DFT results

triclinic ordered TiS<sub>0.5</sub>Se<sub>1.5</sub> (space group P-1, triclinic) | DFT (r2SCAN) (remark: doubtful: it includes the strain energy of another functional's geometry) | heat of formation: -1.4 eV/atom
GaAl4As4Bi (space group I-4m2) | evGW0@PBEsol | theoretical electronic band gap: 1.2 eV
tetragonal In<sub>2</sub>Cu<sub>5</sub>Au (space group I4/mmm, tetragonal) | DFT-PBEsol | K<sub>0</sub>: 135 GPa
rhombohedral ZnCd<sub>2</sub>BeSe<sub>4</sub> (space group R3m, rhombohedral) | DFT (r2SCAN) | theoretical electronic band gap: 1.5 eV
monoclinic TaTl<sub>2</sub>KO<sub>4</sub> (space group Cm, monoclinic) | SevenNet-0 (machine-learned potential) | K<sub>0</sub>: 20 GPa
tetragonal SnY<sub>2</sub>MgN<sub>4</sub> (space group I-42m, tetragonal) | evGW0@r2SCAN | theoretical electronic band gap: 2.1 eV
tetragonal ZnBeS<sub>2</sub> (space group I-42d, tetragonal) | SevenNet-l3i5 (machine-learned potential) | volume per atom: 17 A^3/atom
tetragonal PdPtTi<sub>4</sub> (space group P4/mmm, tetragonal) | DFT (r2SCAN) | density ρ: 8.579 g/cc | nearest-neighbor distance averaged over all atoms: 2.730 Å | a-axis lattice constant: 3.126 Å | unit-cell edge length c: 9.766 Å | average Pt-site bond length (8 nearest neighbors): 2.722 Å
tetragonal ZnNi<sub>2</sub>Au (space group I-4m2, tetragonal) | HISS | volume per atom: 13 A^3/atom
cubic ZnMo<sub>3</sub> (space group Pm-3n, cubic) | DFT (LDA) (remark: doubtful: the average over energy may be far from the value at the Fermi level itself, and can even change the other way) | density of electronic states g(E) within roughly 0.2 eV on either side of the Fermi level: 0.659 states/eV per atom
orthorhombic Ag<sub>2</sub>AcBS<sub>4</sub> (space group I222, orthorhombic) | SevenNet-0 (machine-learned potential) | heat of formation: -0.9 eV/atom
cubic Co<sub>3</sub>Mo (space group Pm-3m, cubic) | SevenNet-l3i5 (machine-learned potential) | volume per atom: 12 A^3/atom; vs experimental value: Co3Mo (P63/mmc): volume = 11.69 Å³/atom (diffraction)
tetragonal Ru<sub>2</sub>PtTi (space group P4/mmm, tetragonal) | DFT (LDA) | volume per atom: 14 A^3/atom
tetragonal CoRh<sub>2</sub>Hf (space group P4/mmm, tetragonal) | HSE12 | volume per atom: 15 A^3/atom
rhombohedral Al<sub>4</sub>Co (space group R-3m, rhombohedral) | PET-OMat-S (machine-learned potential) | stiffness matrix element C44: 34.01 GPa | Poisson's ratio from the Hill-averaged bulk and shear moduli: 0.335 | longitudinal wave velocity of the polycrystalline aggregate: 6.295 km s⁻¹ | shear sound speed (polycrystalline): 3.133 km s⁻¹ | Debye temperature from elastic wave velocities: 426.8 K
rhombohedral ordered Cd<sub>0.5</sub>Zn<sub>0.5</sub>SnO<sub>3</sub> (space group R3, rhombohedral) | HISS | theoretical electronic band gap: 4.3 eV
tetragonal GaTaY (space group P4/nmm, tetragonal) | DFT-PBEsol | density of electronic states g(E) within roughly 0.2 eV on either side of the Fermi level: 0.755 states/eV per atom | Hill-averaged shear modulus G<sub>H</sub>: 41.51 GPa | Young's modulus (Voigt–Reuss–Hill average): 108.7 GPa | stiffness matrix element C11: 136.9 GPa | stiffness matrix element C12: 115.3 GPa | stiffness matrix element C13: 51.91 GPa
orthorhombic ordered Mg<sub>0.5</sub>Zn<sub>0.5</sub>Te (space group Pmc2<sub>1</sub>, orthorhombic) | DFT (r2SCAN) | lowest zone-centre optic mode frequency (negative when imaginary): 39.72 cm⁻¹ | average electronic part of the relative permittivity: 6.168 | long-wavelength index of refraction (isotropic average): 2.483
orthorhombic CsHSe (space group Ama2, orthorhombic) | DFT (r2SCAN) | lowest zone-centre optic mode frequency (negative when imaginary): 33.96 cm⁻¹
rhombohedral Bi<sub>3</sub>SbSe<sub>2</sub>Te<sub>4</sub> (space group R3m, rhombohedral), uniaxial [1-100] strain of -1.5% | HSE06+D3(BJ) | volume per atom: 30 A^3/atom
orthorhombic Ga<sub>3</sub>Au<sub>6</sub>Nb<sub>2</sub>Ta (space group Cmmm, orthorhombic) | hybrid DFT (HSE06) | heat of formation: -0.1 eV/atom
monoclinic Nb<sub>2</sub>Li<sub>4</sub>TlKS<sub>8</sub> (space group Pm, monoclinic) | DFT-PBEsol | density ρ: 2.795 g/cc | nearest-neighbor distance averaged over all atoms: 2.417 Å | a-axis lattice constant: 5.941 Å | unit-cell edge length b: 7.512 Å | unit-cell edge length c: 9.740 Å | β (conventional cell): 102.8 °
cubic Mn<sub>4</sub>TiSc (space group F-43m, cubic) | DFT-PBEsol | a-axis lattice constant: 6.747 Å | density ρ: 6.761 g/cc | nearest-neighbor distance averaged over all atoms: 2.518 Å | d<sub>min</sub>(Ti–first shell): 2.796 Å | distance from titanium to the furthest atom in its first coordination sphere: 2.921 Å
SrMoF6 (space group P312) | BEEF-vdW (remark: without LO-TO splitting) | highest Γ-point phonon frequency: 576 cm⁻¹
orthorhombic ordered SrRu<sub>2</sub>SiAs<sub>0.5</sub>P<sub>0.5</sub> (space group Amm2, orthorhombic), uniaxial [010] strain of -3% | mBEEF (remark: doubtful) | strain energy E<sub>s</sub>: 13.67 meV per atom
tetragonal ordered Ta<sub>4</sub>AlSi<sub>0.5</sub>Ge<sub>0.5</sub> (space group P422, tetragonal) | DFT (r2SCAN) | density of electronic states g(E) within roughly 0.4 eV on either side of the Fermi level: 0.567 states/eV per atom | maximum phonon frequency at Γ (simulation cell): 469.6 cm⁻¹ | excess enthalpy over a mechanical mixture of I422 Ta<sub>4</sub>AlSi and I422 Ta<sub>4</sub>AlGe: -3.064 meV per atom
hexagonal AlPdO<sub>2</sub> (space group P6<sub>3</sub>/mmc, hexagonal) | optPBE-vdW | lowest zone-centre optic mode frequency (negative when imaginary): 81.55 cm⁻¹
rhombohedral ordered Mg<sub>0.5</sub>Cd<sub>0.5</sub>S<sub>0.5</sub>Se<sub>0.5</sub> (space group R3m, rhombohedral), -0.75% isotropic strain within the (0001) plane | DFT (r2SCAN) (remark: without LO-TO splitting) | highest Γ-point phonon frequency: 313 cm⁻¹
orthorhombic ordered Si<sub>0.5</sub>Ge<sub>0.5</sub> (space group Fmmm, orthorhombic), under 2 GPa pressure | GFN1-xTB (tight binding) | volume per atom: 24 A^3/atom
SrPtSb (space group P-6m2) | MACE-MPA-0 (machine-learned potential) | heat of formation: -1.0 eV/atom
tetragonal Ca<sub>4</sub>GeAs (space group P4/mmm, tetragonal) | BEEF-vdW | heat of formation: -0.8 eV/atom
wurtzite InAs, uniaxial [0001] strain of -0.8% | vdW-DF2 | lowest zone-centre optic mode frequency (negative when imaginary): 36.93 cm⁻¹